Task: estimate the MS0 result for Lu substituting for Sn in stannite Cu2CdSnS4 in I-42m (1 in 4).
Answer: theoretical widest gap near the Fermi level 0.610 eV and theoretical gap between filled and empty levels 0.000 eV
In experiments on undoped Cu2CdSnS4 (tetragonal, I-42m), the band gap is 1.38 eV.

Task: estimate the DFT (r2SCAN) result for orthorhombic In1 N2 Sc1 in Pmma, orthorhombic.
Answer: theoretical widest gap near the Fermi level 1.222 eV and theoretical gap between filled and empty levels 1.222 eV

Q: What does hybrid DFT (HSE06) give for indium-site germanium (site 1 of 2) in trigonal Ga1 In4 N6 Sc1 in P3, trigonal (1 of 12 replaced)?
A: The theoretical widest gap near the Fermi level is 1.735 eV and the theoretical gap between filled and empty levels is 0.000 eV.

Task: estimate the DFT (r2SCAN) result for cubic Hf3 La2 O9 in I23, cubic.
Answer: theoretical widest gap near the Fermi level 3.316 eV and theoretical gap between filled and empty levels 3.316 eV

Q: What does r²SCAN+D4 give for tetragonal As3 Ga4 P1 in P-4m2, tetragonal?
A: The theoretical widest gap near the Fermi level is 1.264 eV and the theoretical gap between filled and empty levels is 1.264 eV.
When As3 Ga4 P1 (alloy, F-43m) is measured, the band gap is 1.72 eV (film, photoluminescence).

Q: What does HSE06+D3(BJ) give for bismuth-site magnesium in trigonal Bi2 Ca2 Se5 in P-3m1, trigonal (1 of 8 replaced)?
A: The theoretical widest gap near the Fermi level is 1.401 eV and the theoretical gap between filled and empty levels is 0.000 eV.

Q: What does PBE0 give for orthorhombic Al4 O7 Sn1 in Pmn21, orthorhombic?
A: The theoretical widest gap near the Fermi level is 5.397 eV and the theoretical gap between filled and empty levels is 5.397 eV.

Q: What does TASK give for phosphorus-site selenium (site 3 of 7) in orthorhombic Al2 Ga1 In4 P7 in Imm2, orthorhombic (1 of 14 replaced)?
A: The theoretical widest gap near the Fermi level is 2.003 eV and the theoretical gap between filled and empty levels is 0.000 eV.

Q: What does hybrid DFT (HSE06) give for manganese-site iron in betaII-Li2MnSiO4 (1 of 4 replaced) (remark: doubtful)?
A: The theoretical widest gap near the Fermi level is 3.555 eV.

Task: estimate the r²SCAN+rVV10 result for silicon-site germanium in X1-Lu2SiO5 (1 of 4 replaced).
Answer: theoretical widest gap near the Fermi level 4.818 eV and theoretical gap between filled and empty levels 4.818 eV
Experimentally, undoped Lu2SiO5 (C2/c) has an optical gap of 6.6 eV (8 K).

Task: estimate the hybrid DFT (HSE06) result for aluminum-site zinc (site 2 of 2) in monoclinic Al1 In2 P3 in Pm, monoclinic (1 of 4 replaced).
Answer: theoretical widest gap near the Fermi level 1.976 eV and theoretical gap between filled and empty levels 0.000 eV

Q: What does DFT (LDA) give for a neutral selenium vacancy (site 2 of 3) in triclinic Br2 Pd1 Se6 in P-1, triclinic (27-atom host supercell)?
A: The theoretical widest gap near the Fermi level is 0.473 eV and the theoretical gap between filled and empty levels is 0.473 eV.

Task: estimate the hybrid DFT (HSE06) result for SrMg2H6 in P4/mmm.
Answer: theoretical widest gap near the Fermi level 3.738 eV and theoretical gap between filled and empty levels 3.738 eV

Q: What does hybrid DFT (HSE06) give for a neutral indium vacancy in monoclinic Ba2 In2 O5 in C2/c, monoclinic (36-atom host supercell)?
A: The theoretical widest gap near the Fermi level is 1.610 eV, the theoretical gap between filled and empty levels is 1.610 eV, the net spin moment of the cell is 3 μB and the largest spin moment on one atom is 0.668 μB.
In experiments on Ba2 In2 O5 (Ima2), the optical gap is 2.94 eV (at an unstated temperature, by diffuse reflectance spectroscopy, on a polycrystal).

Q: What does hybrid DFT (HSE06) give for indium-site chromium in chalcopyrite CuInS2 in I-42d, tetragonal (1 of 8 replaced)?
A: The theoretical widest gap near the Fermi level is 0.577 eV, the theoretical gap between filled and empty levels is 0.000 eV, the net spin moment of the cell is 3 μB and the largest spin moment on one atom is 3.265 μB.
Experiment gives undoped CuInS2 (tetragonal, I-42d) a band gap of 1.5 eV (direct).

Task: estimate the DFT (r2SCAN) result for copper-site chromium (site 1 of 2) in triclinic Cu3 Nb2 O8 in P-1, triclinic (1 of 6 replaced) (remark: not the ground state).
Answer: theoretical widest gap near the Fermi level 0.628 eV and theoretical gap between filled and empty levels 0.000 eV
In the lab, Cu3 Nb2 O8 (P-1) shows a band gap of 2.5 eV (film, 145 nm, 295 K, UV-vis absorption edge).